Cs2DyCl5 (Pnma): calculated and measured properties

### Volume
| source | value | notes |
|---|---|---|
| r2SCAN+rVV10 | 32.76 Å³/atom | calculated |
| expt. | 34.08 Å³/atom | diffraction |